Calculated properties

When zinc-blende SiGe [F4̄3m] is calculated with PET-OMAD-S (machine-learned potential), the average volume per atom is 21.2 Å³ per atom.

We ran MACE-MPA-0 (machine-learned potential) on TiSi₃O₈ [I4̄2d] (I212121 ordering) and found that its ΔEf is -3.00 eV per atom.

When Cd₃S₂Se [I4̄m2] is calculated with HSEsol, the calculated band gap is 1.76 eV.

We ran MEAM (force field) on Fe₅Mn₂ [R3̄m] (uniaxial strain ε = +3% along [0001]) and found that its strain energy Es is 6.119 meV atom⁻¹ and its uniaxial stress (tension positive) is 5.448 GPa.

We ran DFT-PBE on SnGeO4 [P-421m] and found that its ΔEf is -1.43 eV per atom.

We ran DFT-PBEsol on AlGaInN₃ [Cm] (Cm-ordered, unlike-pair fraction 57%) and found that its calculated density is 5.722 g/cm³, its average nearest-neighbor distance ⟨dNN⟩ is 1.946 Å, its a is 5.652 Å, its b lattice parameter is 9.798 Å, its c-axis length is 5.652 Å and its interaxial angle β in the conventional cell is 109.9 deg.

When a sheet of BiSbS₃ is calculated with PBE+D3(BJ), the hole effective mass (harmonic mean over directions) is 0.720 m_e.

When Ti2NiAl5 [P2] (at 8 GPa) is calculated with DFT-PBEsol, the longest Ti–neighbour distance in the first coordination sphere is 2.823 Å and the change in cell volume is -6.093 %.

We ran DFT-PBEsol on WOS [Cmmm] (uniaxial strain ε = +2% along [100]) and found that its a is 7.039 Å, its b lattice parameter is 8.420 Å, its c-axis length is 2.885 Å, its calculated density is 9.007 g/cm³, its average nearest-neighbor distance ⟨dNN⟩ is 2.133 Å and its min. S–1NN distance is 2.331 Å.

We ran DFT (LDA) on SnCdCl₄ [C2/m] (keeping the PbSnCl₄ lattice) and found that its calculated minimum direct band gap is 2.822 eV.

Experiment gives NaCl (Fm-3m) a shear modulus of 15 GPa (halite), a Young's modulus of 40.1 GPa, a C11 of 48.7 GPa (single crystal, 300 K), a C12 of 13 GPa (single crystal, 300 K, adiabatic, ultrasonic) and a C44 of 13 GPa (rock-salt, 298 K). When rock-salt NaCl [Fm-3m] is calculated with DFT-PBEsol, the GH is 15.26 GPa, the E_Hill is 38.28 GPa, the c11 is 55.25 GPa, the c12 is 11.38 GPa and the c44 is 11.92 GPa.

When Pb₇S₄Se₃ [R3̄m] (R3̄m-ordered, unlike-pair fraction 43%) is calculated with DFT-PBEsol, the energy per atom referenced to the R3̄m-ordered phase with 29% unlike pairs is 0.016 meV atom⁻¹.

We ran DFT-PBEsol on PtVTe₄ [P2/m] and found that its N(E) within ~0.2 eV of EF is 0.597 states/eV per atom, its spin polarization near the Fermi level is 47.32 % and its largest local magnetic moment (spin contribution) is 1.564 μB.

We ran DFT-PBE on PdCo₃Fe₄ [Cmmm] (keeping the Fe₄Co₃Ni lattice) and found that its N(E) within ~0.2 eV of EF is 0.957 states/eV per atom, its spin polarization near the Fermi level is -71.07 % and its largest local magnetic moment (spin contribution) is 2.752 μB.

When InGaAl3N5 [R3m] is calculated with MACE-MPA-0 (machine-learned potential), the GH is 91.22 GPa, the E_Hill is 232.9 GPa, the c11 is 320.6 GPa, the c12 is 106.7 GPa, the c13 is 81.43 GPa and the c33 is 385.8 GPa.

We ran TPSS on HfTiSi₂ [Pmmm] and found that its N(E) within ~0.2 eV of EF is 0.485 states/eV per atom.

When cubic PbCsBr₃ (uniaxial strain ε = +3% along [110]) is calculated with DFT-PBEsol, the calculated band gap is 1.30 eV.

Measurements on In0.5Ga0.5N (alloy, wurtzite, P63mc) find a band gap of 1.75 eV (film, 295 K, optical absorption). When GaInN₂ [P4̄m2] is calculated with DFT (LDA), the calculated band gap is 0.53 eV.

We ran DFT-PBEsol on BaCd4La [F-43m] (+1.5% uniaxial strain along [001]) and found that its calculated band gap is 0.00 eV.

When MoRu [P6̄m2] is calculated with DFT-PBEsol, the calculated density is 11.46 g/cm³, the average nearest-neighbor distance ⟨dNN⟩ is 2.709 Å, the a is 2.738 Å, the c-axis length is 4.399 Å and the average distance from the Mo site to its 12 nearest neighbors is 2.723 Å.

Measurements on CoFe (phase not stated) find a density of 8031 kg/m³. When CoFe [P-1] is calculated with DFT-PBE, the calculated density is 8.368 g/cm³ and the average nearest-neighbor distance ⟨dNN⟩ is 2.447 Å.

When ZrMoN2 [P-6m2] is calculated with MACE-MPA-0 (machine-learned potential), the wavenumber of the lowest-lying optical phonon at the Brillouin zone centre (negative if imaginary) is 56.09 cm⁻¹.

When VHfN₂ [Pmmm] (-2.25% biaxial strain parallel to (001)) is calculated with DFT-PBE, the average volume per atom is 10.2 Å³ per atom.

When ZnTe (P63mc) is measured, the volume is 27.59 Å³/atom (diffraction). We ran WC on wurtzite ZnTe [P63mc] and found that its average volume per atom is 28.0 Å³ per atom.

When SnHfSr₂O₆ [I4/m] is calculated with mBJ (remark: doubtful), the hole effective mass (harmonic mean over directions) is 2.574 m_e.

We ran MACE-MPA-0 (machine-learned potential) on tetragonal WSi₂ (-2.4% biaxial strain parallel to (001)) and found that its strain energy Es is 34.28 meV atom⁻¹ and its average in-plane stress (tensile positive) is -17.57 GPa.

We ran DFT-r2SCAN on V₂S₃Se [P3m1] (remark: doubtful: it includes the strain energy of another functional's geometry) and found that its ΔEf is -0.96 eV per atom.

We ran DFT-PBEsol on Co₂LaCeSi₂ [P4mm] (-1% biaxial strain parallel to (001)) and found that its a is 3.943 Å, its c-axis length is 6.999 Å, its calculated density is 6.913 g/cm³, its average nearest-neighbor distance ⟨dNN⟩ is 2.514 Å, its min. Co–1NN distance is 2.284 Å and its longest Co–neighbour distance in the first coordination sphere is 2.309 Å.

When MgHgSeTe [R3m] (-4.5% uniaxial strain along [1-100], other dimensions held) is calculated with HSE06@PBE, the calculated band gap is 0.92 eV.

When FeHfSr₂O₆ [Fm3̄m] (-0.8% biaxial strain parallel to (001)) is calculated with DFT-r2SCAN, the calculated density is 7.049 g/cm³, the average nearest-neighbor distance ⟨dNN⟩ is 2.062 Å, the min. Fe–1NN distance is 1.864 Å, the longest Fe–neighbour distance in the first coordination sphere is 1.884 Å and the ε⊥ (normal to the (001) plane) is 0.345 %.

When zinc-blende ZnS [F4̄3m] (-1.2% biaxial strain parallel to (001)) is calculated with PET-OMat-S (machine-learned potential), the strain energy Es is 1.664 meV atom⁻¹ and the average in-plane stress (tensile positive) is -1.115 GPa.

When Hg₂Pt [Fm3̄m] is calculated with PET-OMat-S (machine-learned potential) (remark: without LO-TO splitting), the highest phonon wavenumber at q = 0 (without LO–TO splitting) is 108 cm⁻¹.